CuInSe₂ in P4̄m2, +1% isotropic strain within the (001) plane
functional: DFT-r2SCAN
lattice constant a: 4.168 Å
lattice constant c: 5.700 Å
density: 5.641 g/cm³
mean distance to the nearest neighbour: 2.480 Å
shortest distance from Se to its first shell of neighbours: 2.432 Å
longest distance from Se to its first shell of neighbours: 2.625 Å
experiment: unstrained CuInSe2 (I-42d): density = 5.65 g/cm³ (298 K)

MnFePt6 in Fm-3m
functional: DFT (LDA)
remark: not the ground state
magnetic moment: 1.05 μB per atom

InAl₂PAs₂ in Imm2, (010) biaxial strain, ε_∥ = +2.4%, ε_⊥ = 0
functional: DFT-PBEsol
calculated smallest direct gap: 0.868 eV

ZrMnCu₂ in P4mm, keeping the ZrTiCu₂ lattice
functional: DFT-PBEsol
mean distance to the nearest neighbour: 2.657 Å
mean distance from the Mn site to its first shell of neighbours: 2.726 Å

RuNiGe2 in P21/m, +2.4% biaxial strain in the (001) plane
functional: DFT (LDA)
volume: 14.0 Å³ per atom

CrAsO₄ in I4̄, keeping the AlAsO₄ lattice
functional: optB86b-vdW+U
magnetic moment: 0.50 μB per atom

ordered In₀.₂Ga₀.₂Al₀.₆N in R3m, -2% isotropic strain within the (0001) plane
functional: DFT-PBE
hole mass (harmonic mean over directions): 0.676 m_e
energy relative to the unstrained cell: 12.30 meV/atom
mean in-plane stress, positive in tension: -8.418 GPa

Sr₂HfSnO₆ in I4/m
functional: SevenNet-0 (machine-learned potential)
volume: 13.8 Å³ per atom

TaCu in C2/m
functional: ADP (force field)
remark: doubtful: it relaxed to a cell whose proportions differ from the given one's by over 8%; without LO-TO splitting
highest zone-center phonon: 313 cm⁻¹

SnZnSSe in P6̄m2
functional: rev-vdW-DF2
lattice constant a: 3.974 Å
lattice constant c: 17.40 Å
density: 4.118 g/cm³
mean distance to the nearest neighbour: 2.505 Å

ordered Mg₀.₅Hg₀.₅Se₀.₅Te₀.₅ in P3m1
functional: DFT-PBEsol
elastic constant C44: 10.16 GPa
Poisson's ratio (Hill average): 0.371
longitudinal speed of sound in a polycrystal: 3.187 km/s
transverse speed of sound in a polycrystal: 1.441 km/s
elastic Debye temperature: 154.1 K

Co₂Zn₂Nb₂O₉ in P3̄c1
functional: DFT-r2SCAN
magnetic moment: 0.40 μB per atom

PbHgSe₂ in P4̄m2
functional: DFT-PBE
volume: 35.7 Å³ per atom

Fe₅Pt₂Ni₃ in P2/m
functional: DFT-PBE
density of states within about 0.2 eV of the Fermi level: 0.629 states/eV per atom
spin polarisation near the Fermi level: -37.91 %
largest spin moment on one atom: 2.676 μB

orthorhombic CsPbBr₃ in Pnma, -1% [100] uniaxial strain
functional: DFT-PBEsol
volume: 36.6 Å³ per atom
experiment: unstrained CsPbBr3 (Pnma): volume = 39.83 Å³/atom (diffraction)

LiBiO₃ in C2/c
functional: PBE0@PBE
calculated smallest direct gap: 2.821 eV
experiment: LiBiO3 (Pccn): optical gap = 1.8 eV (diffuse reflectance)

Li7SbO6 in R3, +3.6% shear strain between [1-100] and [11-20]
functional: DFT-r2SCAN
calculated band gap: 4.36 eV

FeNiGe₂O₆ in C2/c
functional: DFT-r2SCAN
largest spin moment on one atom: 3.650 μB

GeBiSbSe₄ in Cm
functional: rev-vdW-DF2
calculated band gap: 0.31 eV

ordered In₀.₈₇₅Al₀.₁₂₅N in Cm
functional: GFN1-xTB (tight binding)
elastic Debye temperature: 298.3 K

AuCu₃Sn₄ in C2/m, +4.5% shear deformation between [010] and [100]
functional: DFT-PBEsol
calculated band gap: 0.00 eV

Ni₃PtSi₄ in Pm, -1.2% [001] uniaxial strain
functional: DFT-r2SCAN
longest distance from Si to its first shell of neighbours: 2.767 Å
mean transverse strain: 0.384 %

Bi₂Fe₂Al₂O₉ in Pbam
functional: PBE+U
lattice constant a: 7.969 Å
lattice constant b: 8.462 Å
lattice constant c: 5.971 Å

YLuAl₂O₆ in P3̄m1
functional: DFT-PBEsol
electron effective mass: 0.38 electron masses